First-principles data

GFN1-xTB (tight binding) predicts that ordered AlP0.5As0.5 (P-4m2) (remark: without LO-TO splitting) has a top zone-centre optical mode of 407 cm^-1. In the lab, MoSSe (P3m1) shows a highest zone-centre phonon of 442 cm⁻¹ (film, 1 layer, 10 K, Raman). MACE-MPA-0+D3(BJ) (machine-learned potential) gives 3R-MoSSe (remark: without LO-TO splitting) a top zone-centre optical mode of 432 cm^-1. SevenNet-0 (machine-learned potential) gives PdFe (P-6m2) (remark: without LO-TO splitting) a top zone-centre optical mode of 228 cm^-1. PET-OMat-S (machine-learned potential) gives ordered AlSb0.5As0.5 (P3m1) (in the unit cell of Ga2SbAs) (remark: without LO-TO splitting) a top zone-centre optical mode of 340 cm^-1. PET-OMAD-S (machine-learned potential) predicts that GaScInN3 (Imm2) (remark: without LO-TO splitting) has a top zone-centre optical mode of 568 cm^-1. DFT (PBE) gives fluorite-type PtSn2 (remark: without LO-TO splitting) a top zone-centre optical mode of 136 cm^-1. DFT (PBE) predicts that ordered LaSe0.75S0.25 (Pm-3m) (remark: without LO-TO splitting) has a top zone-centre optical mode of 203 cm^-1. CHGNet 0.3.0 (machine-learned potential) gives ScPtSb (F-43m) (in the unit cell of YPtSb) (remark: without LO-TO splitting) a top zone-centre optical mode of 101 cm^-1. PET-OMat-S (machine-learned potential) predicts that dhcp Au (remark: without LO-TO splitting) has a top zone-centre optical mode of 135 cm^-1. GFN1-xTB (tight binding) predicts that PbSi5C6 (P3m1) (remark: without LO-TO splitting) has a top zone-centre optical mode of 881 cm^-1. DFT (r2SCAN) predicts that a 2D form of Sb2Te3 (under an in-plane biaxial strain of +1%) (remark: without LO-TO splitting) has a top zone-centre optical mode of 171 cm^-1. DFT (PBEsol) predicts that ordered Sn0.5Ge0.25Si0.25O2 (Cmm2) (remark: without LO-TO splitting) has a top zone-centre optical mode of 811 cm^-1. DFT (PBEsol) predicts that LaYTa2O8 (C2) (remark: without LO-TO splitting) has a top zone-centre optical mode of 796 cm^-1. Measurements on unstrained ZrSiO4 (zircon, tetragonal, I41/amd) find a highest zone-centre phonon of 1008 cm⁻¹ (Raman spectroscopy). DFT (PBE) predicts that ZrSiO4 (I4_1/amd) (uniaxially strained by -4.5% along [110]) (remark: without LO-TO splitting) has a top zone-centre optical mode of 981 cm^-1. Experimentally, Si0.5Ge0.5 (diamond-type random alloy, Fd-3m) has a highest zone-centre phonon of 490 cm⁻¹ (film, 300 K, Raman scattering). GFN1-xTB (tight binding) predicts that ordered Si0.5Ge0.5 (Pmma) (remark: without LO-TO splitting) has a top zone-centre optical mode of 433 cm^-1. DFT (PBE) gives Pb2Hf2P3Cl3 (P-6m2) (remark: without LO-TO splitting) a top zone-centre optical mode of 309 cm^-1. DFT (PBEsol) predicts that chalcopyrite AgGaTe2 (remark: without LO-TO splitting) has a top zone-centre optical mode of 200 cm^-1. MACE-MPA-0 (machine-learned potential) gives ThPdSn (F-43m) (remark: without LO-TO splitting) a top zone-centre optical mode of 129 cm^-1. DFT (PBE) gives CsCl-type TiRu (remark: without LO-TO splitting) a top zone-centre optical mode of 220 cm^-1. Stillinger-Weber (force field) predicts that ordered Cd0.5Hg0.5Se (P-4m2) (remark: without LO-TO splitting) has a top zone-centre optical mode of 243 cm^-1. PET-OMat-S (machine-learned potential) predicts that CuAu-ordered Ga2SbAs (P-4m2) (-0.5% biaxial strain in the (001) plane) (remark: without LO-TO splitting) has a top zone-centre optical mode of 233 cm^-1. As measured, Sb2Se3 (Pnma) has a highest zone-centre phonon of 213 cm⁻¹ (at 300 K, by Raman spectroscopy, on a single crystal). DFT-LDA predicts that rhombohedral Sb2Se3 (remark: without LO-TO splitting) has a top zone-centre optical mode of 207 cm^-1. DFT (r2SCAN) predicts that GeTi3O8 (P312) (uniaxial strain ∥ [0001]: -4.5%, transverse dimensions constant) (remark: without LO-TO splitting) has a top zone-centre optical mode of 1083 cm^-1. PET-OMat-S (machine-learned potential) predicts that matlockite-type SrFCl (remark: without LO-TO splitting) has a top zone-centre optical mode of 296 cm^-1.